Calculated properties

hybrid DFT (HSE06) predicts that LaCoO3 [Imma] has a largest spin moment on one atom of 0.040 μB.
DD-RSH-CAM predicts that FeCuC5N6O [I4mm] has a largest spin moment on one atom of 1.317 μB and a median energy of the optical transitions of 12.51 eV.
HSE12 predicts that Mn3PtN [P-4m2] has a largest spin moment on one atom of 3.613 μB.
DFT (PBEsol) gives VInSbF6 [P3] (spiral magnetic structure, 120° turn angle) a largest spin moment on one atom of 2.121 μB and an energy relative to the parallel start of -0.137 meV per V atom.
hybrid DFT (HSE06) predicts that NaTbSe2 [R-3m] (-3% biaxial strain in the (11-20) plane) has a largest spin moment on one atom of 5.903 μB.
DFT (PBEsol) gives NbCoNiAl [P4/nmm] (remark: doubtful) a largest spin moment on one atom of 0.907 μB.
HSE06+D3(BJ) predicts that V2Pt3S4Se6 [P3m1] (-0.75% isotropic strain within the (0001) plane) has a largest spin moment on one atom of 1.354 μB.
DFT (PBEsol) predicts that Co2CrGaO6 [R3] (+0.8% biaxial strain in the (0001) plane) has a largest spin moment on one atom of 2.545 μB, a median energy of the optical transitions of 1.330 eV, an energy relative to the unstrained cell of 1.254 meV/atom and a mean in-plane stress, positive in tension of 3.053 GPa.
DFT (r2SCAN) predicts that V2MoSe2Te4 [P3m1] has a largest spin moment on one atom of 1.163 μB.
HLE17 predicts that CuCrO2 [P63/mmc] (up-up-down-down magnetic structure) has a largest spin moment on one atom of 3.040 μB. In the lab, CuCrO2 (R-3m) shows an ordered moment of 2.8 μB (for Cr, give or take 0.2, the largest moment of an elliptical helix, at 5 K, by neutron diffraction, on a single crystal).
hybrid DFT (HSE06) predicts that rhombohedral Cr2Se3 has a largest spin moment on one atom of 3.233 μB. As measured, Cr2Se3 (R-3) has an ordered moment of 2.6 μB (for Cr, 6.5 K, quoted from the magnetic structure study of Adachi et al.).
SOGGA11 predicts that NaCuMnSe2 [Cm] has a largest spin moment on one atom of 4.050 μB.
DFT-LDA gives a freestanding sheet of CoCrS2Br2 (uniaxial ε = +2% along the shortest lattice translation) a largest spin moment on one atom of 2.636 μB.
hybrid DFT (HSE06) gives Li2RuBr6 [R-3] a largest spin moment on one atom of 1.666 μB.
PBEsol+SOC predicts that NiTa2F12 [P-1] has a largest spin moment on one atom of 1.694 μB and a largest orbital moment on one atom, in size of 0.170 μB.
r²SCAN+rVV10 gives Na3CrI6 [P-31c] a largest spin moment on one atom of 3.117 μB.
DFT (r2SCAN) predicts that BaRuSbO6 [P312] has a largest spin moment on one atom of 2.048 μB and a median energy of the optical transitions of 6.337 eV.
PBEsol+SOC gives MnSn2O2Cl2 [C2/m] (up-up-down magnetic order) a largest spin moment on one atom of 4.363 μB, a largest orbital moment on one atom, in size of 0.002 μB and an energy relative to the parallel start of -19.42 meV per Mn atom.
DFT (PBEsol) gives TlCoCl3 [P63/mmc] (+−+− spin arrangement) a largest spin moment on one atom of 2.243 μB, an energy relative to the parallel start of 119.2 meV per Co atom and a density of states within about 0.4 eV of the Fermi level of 0.862 states/eV per atom.
GAM gives BaMnSb2O8 [C2/m] (↑↑ spin arrangement) a largest spin moment on one atom of 2.978 μB.
hybrid DFT (HSE06) gives IrF4 [Fdd2] (-0.5% isotropic strain within the (100) plane) a largest spin moment on one atom of 0.738 μB.
PBEsol+U gives Li3PuO4 [I4/mmm] a largest spin moment on one atom of 3.578 μB.
DFT (PBEsol) predicts that SrOsF6 [R-3] (with the lattice vectors of BaOsF6) has a largest spin moment on one atom of 1.152 μB.
hybrid DFT (HSE06) predicts that Hf2VTiO8 [C222] has a largest spin moment on one atom of 0.972 μB.